First-principles data

AlRuLa2O6 (P4/mmm, no. 123)
functional: MACE-MPA-0 (machine-learned potential)
volume: 12 Å³/atom

AgAuSe (Cmcm)
functional: DFT-PBEsol
bulk modulus: 40 GPa

LiZn4PBi2 (P4/mmm)
functional: WC
remark: doubtful
density of states within about 0.2 eV of the Fermi level: 0.183 states/eV per atom

cubic CsPbBr3 (Pm-3m), +2% biaxial strain in the (111) plane
functional: SCAN
volume: 42 Å³/atom
observed: unstrained CsPbBr3 (Pm-3m): volume = 40.45 Å³/atom (diffraction)

2H-copper aluminum oxide
functional: DFT-PBEsol
lowest optical phonon at the zone centre (negative if imaginary): 72.45 cm⁻¹
mean electronic relative permittivity: 5.652
observed: CuAlO2 (R-3m): electronic permittivity = 3.6 (single crystal, along c, refractive index from interference fringes)

PtSnSe4, 2D slab, in-plane strain: +1.5%, biaxial
functional: optB88-vdW
electron affinity: 4.9 eV

Na2HgO2 (I4/mmm), +3.6% shear strain between [100] and [001]
functional: DFT-PBE
lowest optical phonon at the zone centre (negative if imaginary): 107.9 cm⁻¹

Zr2PbSrO6 (I-42m, no. 121), under uniaxial strain of +1% in the [100] direction
functional: PBE0@PBE
calculated band gap: 5.4 eV

HfCl4 (P2/c), +2% uniaxial strain along [100]
functional: DFT (LDA)
calculated smallest direct gap: 3.800 eV

TaHfC2 (P4/mmm, no. 123)
functional: PET-OMAD-S (machine-learned potential)
shear modulus (Hill average): 168.0 GPa
Young's modulus (Hill average): 416.8 GPa
elastic constant C11: 476.6 GPa
elastic constant C12: 224.4 GPa
elastic constant C13: 95.38 GPa
elastic constant C33: 624.6 GPa
observed: TaHfC2 (alloy, Fm-3m): Young's modulus = 559.3 GPa

GaSc4YN6 (Cm, no. 8)
functional: DFT-PBEsol
volume: 12 Å³/atom

Pt8Ge3Si5 (Pm)
functional: DFT-PBE
formation energy: -0.6 eV/atom

AuCuIn4 (I422)
functional: DFT-PBE
lowest optical phonon at the zone centre (negative if imaginary): 55.83 cm⁻¹

ordered W0.5Mo0.5O3 (Imma, no. 74), under biaxial strain of +0.5% in the (100) plane
functional: DFT-PBEsol
energy relative to the unstrained cell: 0.569 meV/atom
mean in-plane stress, positive in tension: 2.004 GPa

WSiC2 (P3m1, no. 156), (0001) biaxial strain, ε_∥ = +2.25%, ε_⊥ = 0
functional: DFT-PBE
density of states within about 0.2 eV of the Fermi level: 0.256 states/eV per atom
mean Fermi velocity: 4.660 10⁵ m/s
energy relative to the unstrained cell: 18.57 meV/atom
mean in-plane stress, positive in tension: 10.80 GPa

fluorite CdF2 (Fm-3m), +2% biaxial strain in the (111) plane, other dimensions held
functional: PET-OMat-S (machine-learned potential)
energy relative to the unstrained cell: 6.273 meV/atom
mean in-plane stress, positive in tension: 3.541 GPa

MoVS4, sheet, -0.8% uniaxial strain in its plane, at right angles to a shortest lattice vector
functional: SevenNet-l3i5 (machine-learned potential)
energy relative to the unstrained cell: 0.555 meV/atom
uniaxial stress, positive in tension: -0.740 N/m

HfTi3O8 (C2/m), +3% biaxial strain in the (100) plane
functional: MACE-MPA-0+D3(BJ) (machine-learned potential)
volume: 11 Å³/atom

GaBSF4 (F-43m, no. 216)
functional: SevenNet-0 (machine-learned potential)
formation energy: -1.7 eV/atom

Ti2ScKO6 (Pmm2, no. 25)
functional: DFT-PBE
remark: doubtful
mean electron effective mass: 1.38 m_e

ZrPtAl2 (Pmma)
functional: DFT-PBEsol
formation energy: -0.8 eV/atom

Lu2Mn3Si6 (Cmmm)
functional: DFT-PBE
lattice constant a: 9.393 Å
lattice constant b: 10.51 Å
lattice constant c: 3.574 Å

Al7SmEu2Mg4 (Immm, no. 71)
functional: PBE+U
lattice constant a: 4.624 Å
lattice constant b: 10.47 Å
lattice constant c: 13.22 Å

cubic potassium hexachlorotellurate (Fm-3m, no. 225), 2 GPa
functional: DFT-PBEsol
volume: 26 Å³/atom
observed: K2TeCl6 (Fm-3m) at ambient pressure: volume = 28.96 Å³/atom (diffraction)